{"compound": "Yb3PbB", "space_group": "Pm-3m", "method": "DFT-r2SCAN", "ΔEf [eV atom⁻¹]": -0.3}
{"compound": "Ba3Fe2IrO9", "space_group": "R3m", "method": "DFT-r2SCAN", "ΔEf [eV atom⁻¹]": -2.1}
{"compound": "LiPbF3", "space_group": "Cmcm", "method": "DFT-r2SCAN", "ΔEf [eV atom⁻¹]": -2.7}
{"compound": "FrNiO", "space_group": "Cmcm", "method": "DFT-r2SCAN", "ΔEf [eV atom⁻¹]": -1.0}
{"compound": "Lu3AuC", "space_group": "Pm-3m", "method": "DFT-r2SCAN", "ΔEf [eV atom⁻¹]": -0.6}
{"compound": "GaIr3Se5", "space_group": "P2_1", "system": "no spin", "method": "r²SCAN+rVV10", "ΔEf [eV atom⁻¹]": -0.4}
{"compound": "Pb2CdF6", "space_group": "P-3m1", "method": "DFT-r2SCAN", "ΔEf [eV atom⁻¹]": -2.5}
{"compound": "RbSb", "space_group": "P2_12_12_1", "measured": "formation enthalpy -100 kJ/mol (298.15 K, National Bureau of Standards selected value)", "method": "DFT-PBE", "ΔEf [eV atom⁻¹]": -0.4}
{"compound": "NaLiGa2Te4", "space_group": "Amm2", "method": "HSEsol", "ΔEf [eV atom⁻¹]": -0.6}
{"compound": "C4H2S4", "space_group": "P1", "method": "HSE06+D3", "ΔEf [eV atom⁻¹]": 0.2}
{"compound": "Ti2Ta3C3Br", "space_group": "P-3m1", "method": "DFT-r2SCAN", "ΔEf [eV atom⁻¹]": -0.9}
{"compound": "Na2CuAuBr6", "space_group": "Cm", "method": "r²SCAN+rVV10", "ΔEf [eV atom⁻¹]": -0.8}
{"compound": "Na2MgSi", "space_group": "P63/mmc", "method": "DFT-r2SCAN", "ΔEf [eV atom⁻¹]": -0.1}
{"compound": "K4NiO4", "space_group": "P-1", "method": "DFT-r2SCAN", "ΔEf [eV atom⁻¹]": -1.3}
{"compound": "cubic spinel ZnIn2S4", "method": "r²SCAN+rVV10", "ΔEf [eV atom⁻¹]": -0.8}
{"compound": "LaRhH6", "space_group": "F-43m", "method": "DFT-r2SCAN", "ΔEf [eV atom⁻¹]": -0.5}
{"compound": "CuMg4Ni2O8", "space_group": "P-1", "method": "r²SCAN+U", "ΔEf [eV atom⁻¹]": -2.1}
{"compound": "Sr3CuZnP3", "space_group": "R3", "method": "r²SCAN+rVV10", "ΔEf [eV atom⁻¹]": -1.0}
{"compound": "LiLuZnWO6", "space_group": "R3", "method": "DFT-HSE06", "ΔEf [eV atom⁻¹]": -2.4}
{"compound": "RbCu3Br4", "space_group": "P2", "method": "DFT-r2SCAN", "ΔEf [eV atom⁻¹]": -0.8}
{"compound": "BaCu2SnSe4", "space_group": "Ama2", "method": "DFT-r2SCAN", "ΔEf [eV atom⁻¹]": -0.9}
{"compound": "LaFe2As2", "space_group": "I4/mmm", "method": "DFT-r2SCAN", "ΔEf [eV atom⁻¹]": -0.7}
{"compound": "LiMg2AgC6", "space_group": "Cm", "method": "DFT-r2SCAN", "ΔEf [eV atom⁻¹]": 0.4}
{"compound": "SmCo3B2", "space_group": "P6/mmm", "system": "no spin", "method": "DFT-PBE", "ΔEf [eV atom⁻¹]": -0.4}